DFT results

formula  space group  case  functional  remark  electron affinity [eV]  expt.
In3Te2S  -  nanosheet  GGA-PBE  -  3.84  -
ordered BiSbSe0.5Te2.5  Pm  nanosheet, 2 layers  PBE+D3(BJ)  doubtful  4.59  -
HfSe2 (hafnium diselenide)  P6_3/mmc  nanosheet, 2 layers  PBE+D3(BJ)  -  5.57  -
B4 magnesium oxide  -  (11-20) slab, 9.9 Å film  revPBE+D3(BJ)  -  2.25  MgO (Fm-3m): electron affinity = 1 eV
ferroelectric lithium tantalate  -  (11-20) slab, 7.7 Å film  GGA-PBEsol  -  3.89  -
cubic strontium fluoride  -  (311) slab, 10.4 Å film  r²SCAN  -  1.03  -
2H-molybdenum ditelluride  -  nanosheet, 3 layers  LDA  -  4.21  MoTe2 (P63/mmc): electron affinity = 4.14 eV (film, 5.6 nm, UPS valence edge combined with the Tauc gap)
In3GaN4  Cm  (010) surface, 8.7 Å film  r²SCAN  -  4.82  -
SrBiO2Br  Cmcm  (100) slab, 8.8 Å film  HSE  -  4.16  -
ordered Mg0.5Cd0.5S  R-3m  (11-20) slab, 7.6 Å film  GGA-PBE  -  4.35  -
MgSnO2  P2_1/m  (010) slab, 7.0 Å film  GGA-PBEsol  -  2.89  -
Si3CGe2  Imm2  (100) slab, 3.6 Å film  GGA-PBE  -  4.16  -
β-silicon nitride  P6_3/m  (0001) slab, 7.3 Å film  PBE0@PBE  -  3.04  Si3N4 (amorphous): electron affinity = 2.1 eV
Bi3SbSeTe5  Cm  nanosheet, 1 layer  r²SCAN+rVV10  doubtful  4.49  -
Hg2ZnSTe2  Imm2  (010) slab, 6.6 Å film  PBE+D3  -  4.03  -
Ge (germanium)  Cmcm  (001) slab, 19.8 Å film, hydrogen-capped  r²SCAN  -  3.84  -
O3-NaScO2  -  (11-20) slab, 4.7 Å film  GGA-PBEsol  -  1.78  -
BaAg2S2  P-3m1  (10-11) surface, 13.5 Å film  HSE06@PBE  -  3.67  -
rock-salt tin telluride  Fm-3m  (001) slab, 15.7 Å film  WC  -  3.94  SnTe (cubic, Fm-3m): electron affinity = 4.5 eV (298 K)
Hf2TiSnS8  P2/m  nanosheet, 1 layer  PBE+D3(BJ)  -  5.74  -
Rb4HCl3  P4/mmm  (110) slab, 6.5 Å film  GGA-PBE  -  0.84  -
ordered In0.4Ga0.4Al0.2P  R3m  (11-20) slab, 6.0 Å film  r²SCAN  -  4.76  -
GaAl2PAs2  P3m1  (11-20) slab, 7.9 Å film  GGA-PBEsol  -  4.30  -
LiI (lithium iodide)  -  thin (110)-oriented layer, about 10 Å thick, with Cu for the outermost Li  GGA-PBEsol  -  4.20  -
rock-salt magnesium selenide  -  (001) slab, 13.6 Å film  r²SCAN  -  3.09  -
wurtzite indium antimonide  P6_3mc  (10-10) slab, 8.1 Å film  HSE  -  3.69  InSb (phase not stated): electron affinity = 4.59 eV (77 K)
PtPdSe2Te2  -  nanosheet  MS2  doubtful  3.79  -
WMoS4  -  sheet  rSCAN  -  5.90  -
rock-salt silver chloride  -  (001) slab, 5.6 Å film  r²SCAN  -  4.16  AgCl (Fm-3m): electron affinity = 3 eV
ordered In0.5Al0.5Sb  P3m1  (11-20) slab, 8.9 Å film  r²SCAN+D4  -  3.86  -
AlN (aluminum nitride)  -  nanosheet  LDA  -  2.46  -
MgZn3O4  Cm  (010) surface, 4.9 Å film  GGA-PBEsol  -  3.96  -